Simulation summary

GGA-PBE predicts that Cd₂GeLi₄O₈Si (C2) has an energy of mixing from Li2CdGeO4 and Li2CdSiO4 in the C2221 structure of 1.004 meV/atom.
PBE0@PBE predicts that bismuth oxyselenide(101) (I4/mmm) (11.2 Å thick layer) has a computed smallest direct gap of 2.925 eV.
GGA-PBE predicts that P substituting for Se in NbSSe (P-3m1) (1 in 8) (remark: doubtful: it includes the strain energy of another functional's geometry) has a substitution energy of 1.54 eV.
DFT-LDA predicts that a S-for-Br substitution (S_{Br}) in indium monobromide (Cmcm) (1/12 substitution) has a computed widest gap near the Fermi level of 0.507 eV and a computed gap between filled and empty levels of 0.000 eV. In the lab, undoped InBr (Cmcm) shows a band gap of 2.13 eV (single crystal, 2 K, wavelength-modulated absorption).
SevenNet-0 (machine-learned potential) predicts that a neutral Ga-site vacancy (V_{Ga}) (site 2 of 2) in GaInN₂ (P3m1) (biaxially strained by +2.4% in the (0001) plane (ordered-cell indices), supercell of 32 atoms, chemical potentials of the pure elements) has a formation energy of 6.57 eV.
r²SCAN predicts that a S-for-N substitution (S_{N}) (site 4 of 4) in Al₅N₆Sc (R3) (1/12 substitution) (remark: doubtful: it includes the strain energy of another functional's geometry) has a substitution energy of 2.96 eV.
WC gives GaIn₂P₃(010) (Imm2) (12.1 Å thick layer) an electron affinity of 3.95 eV.
GGA-PBE predicts that a Hf-for-Sc substitution (Hf_{Sc}) in CoH₅LiSc (P4/nmm) (1/4 substitution) (remark: doubtful: the moment doesn't fit the electron count, so bands are partly filled on this k-mesh) has a net spin moment of the cell of 0.703 μB and a largest spin moment on one atom of 0.111 μB.
DFT-LDA gives Pb₂STe(112̄0) (R3̄m) (4.4 Å thick layer) (remark: doubtful: it includes the strain energy of another functional's geometry) a surface energy of 0.38 J/m2.
TPSS predicts that a P-for-S substitution (P_{S}) (next to 6 Mo) in CMoSZr (P6̄m2) (dopant: P, 25%) has a density of states within about 0.4 eV of the Fermi level of 0.468 states/eV per atom.
r²SCAN gives CsO₃Sb (Pm3̄m) a bulk modulus of 133 GPa.
BLYP+D3(BJ) gives aluminum(III) oxide (R3̄) (remark: doubtful: it includes the strain energy of another functional's geometry) a formation energy of -3.28 eV/atom. Measurements on Al2O3 (rhombohedral, R-3c) find a formation enthalpy of -1675.7 kJ/mol, or -3.4735 eV/atom (298 K).
PBE+D3(BJ) predicts that S₃Se₅Sn₂Zr₂ (P1) has a computed widest gap near the Fermi level of 0.347 eV and a computed gap between filled and empty levels of 0.347 eV.
GGA-PBEsol gives neutral Te on the Pd site (Te_{Pd}) (site 2 of 3) in palladium monotelluride (P4₂/m) (supercell of 32 atoms, under tellurium-rich conditions) a formation energy of 0.37 eV.
GGA-PBEsol gives a (010) film of InSn (about 10 Å thick ({110} on the underlying cubic axes)) (remark: doubtful) a density of states within about 0.2 eV of the Fermi level of 0.462 states/eV per atom.
HSE predicts that a nanosheet of S₆SnTiZr has an electron affinity of 5.30 eV.
MACE-MPA-0 (machine-learned potential) predicts that HfO₈Ta₃ (I4/mmm) has a bulk modulus of 300 GPa.
GGA-PBEsol predicts that GeN₄Si₂(010) (P2₁/m) (5.9 Å thick layer) has a surface energy of 2.50 J/m2.
r²SCAN predicts that CN₂Ti₂Zr(110) (I4mm) (6.6 Å thick layer) has a mean distance to the nearest neighbour of 2.101 Å, a distance between the film's outermost nuclei of 4.559 Å and a shortest distance between two atoms of 2.001 Å.
PBE+D3(BJ) predicts that SnTaTe₄ (P2/m) has a lattice constant a of 6.279 Å, a lattice constant b of 3.768 Å, a lattice constant c of 7.429 Å, a density of 7.668 g/cm³, a mean distance to the nearest neighbour of 2.819 Å and a β of the conventional cell of 93.43 °.
r²SCAN gives InLaPt(101̄0) (P6̄2m) (6.6 Å thick layer) a surface energy of 1.15 J/m2.
r²SCAN predicts that a neutral interstitial Cu atom (Cuᵢ) in lonsdaleite germanium (48-atom cell, μ_i = μ_i(pure element)) has a formation energy of 1.99 eV.
DFT-LDA predicts that Al₂As₃In (I4̄m2) has a computed band gap of 1.04 eV.
HSE06@PBE predicts that Ge₂Si₃(001) (C2/m) (H-terminated 5.3 Å slab) has an ionization energy of 5.67 eV.